Calculated properties

When S substituting for Te in InSiTe3 (space group P-31m) (1 in 18) is calculated with r²SCAN+D3(BJ), the calculated widest gap near the Fermi level is 0.644 eV and the calculated gap between filled and empty levels is 0.644 eV.
When neutral v_In in AlInSb₂ (space group P4̄m2) (32 atoms/cell) is calculated with revTPSS (remark: doubtful: the moment doesn't fit the electron count, so bands are partly filled on this k-mesh), the calculated widest gap near the Fermi level is 0.457 eV and the calculated gap between filled and empty levels is 0.000 eV.
We ran PBEsol on PtCs₂SSe (space group Imm2) and found that its calculated widest gap near the Fermi level is 1.048 eV and its calculated gap between filled and empty levels is 1.048 eV.
We ran HSE06 on AlGa₇P₄As₄ (space group R3m) and found that its calculated widest gap near the Fermi level is 2.052 eV and its calculated gap between filled and empty levels is 2.052 eV.
We ran HSE06 on In7AlP6As2 (space group R3m) and found that its calculated widest gap near the Fermi level is 1.007 eV and its calculated gap between filled and empty levels is 1.007 eV.
Experimentally, undoped ZnSiAs2 (chalcopyrite, I-42d) has a band gap of 1.7 eV (298 K). When Ga substituting for Si in chalcopyrite ZnSiAs2 (space group I-42d) (12.5% Ga) is calculated with mBJ, the calculated widest gap near the Fermi level is 1.787 eV and the calculated gap between filled and empty levels is 0.000 eV.
We ran DD-r²SCANH on davemaoite (CaSiO₃) (space group Pm3̄m) and found that its calculated widest gap near the Fermi level is 7.556 eV and its calculated gap between filled and empty levels is 7.556 eV.
We ran HSEsol on Ge_Si in SnZn₂SiP₄ (space group I4̄) (substituted fraction x = 1/5) and found that its calculated widest gap near the Fermi level is 1.887 eV and its calculated gap between filled and empty levels is 1.887 eV.
When undoped GeO2 (rutile, P42/mnm) is measured, the band gap is 4.68 eV. When P substituting for O (site 2 of 3) in GeO2 (space group Ama2) (1 in 24) is calculated with LDA (remark: doubtful), the calculated widest gap near the Fermi level is 1.319 eV.
In the lab, undoped PbSe (NaCl type, Fm-3m) shows a band gap of 0.26 eV (at L). We ran mBEEF on Ni_Pb in rock-salt PbSe (substituted fraction x = 1/16) and found that its calculated widest gap near the Fermi level is 0.420 eV and its calculated gap between filled and empty levels is 0.420 eV.
We ran HSE06 on Pt_Mg in normal spinel Al₂MgO₄ (substituted fraction x = 1/8) (remark: doubtful) and found that its calculated widest gap near the Fermi level is 2.022 eV.
When neutral v_B (next to 1 As and 3 P) in B₃P₂As (space group P3m1) (24 atoms/cell) is calculated with PBEsol, the calculated widest gap near the Fermi level is 0.268 eV and the calculated gap between filled and empty levels is 0.000 eV.
We ran RS-DDH on TiZr₂SiO₈ (space group Cmm2) and found that its calculated widest gap near the Fermi level is 4.228 eV and its calculated gap between filled and empty levels is 4.228 eV.
Experiment gives undoped ReSSe (alloy, P-1) an optical gap of 1.39 eV (exciton peak in optical absorption). When Br substituting for S in ReSSe (space group I-4m2) (1 in 8) is calculated with PBEsol (remark: doubtful: the moment doesn't fit the electron count, so bands are partly filled on this k-mesh), the calculated widest gap near the Fermi level is 0.296 eV and the calculated gap between filled and empty levels is 0.000 eV.
We ran HSE06 on Cl_Te (site 2 of 2) in Hg₂Cd₂SeTe₃ (space group Amm2) (substituted fraction x = 1/12) and found that its calculated widest gap near the Fermi level is 0.518 eV and its calculated gap between filled and empty levels is 0.000 eV.
Measurements on CaF2 (Fm-3m) find a band gap of 12.0 eV (fluorite). When fluorite CaF₂ is calculated with r²SCAN0, the calculated widest gap near the Fermi level is 10.65 eV and the calculated gap between filled and empty levels is 10.65 eV.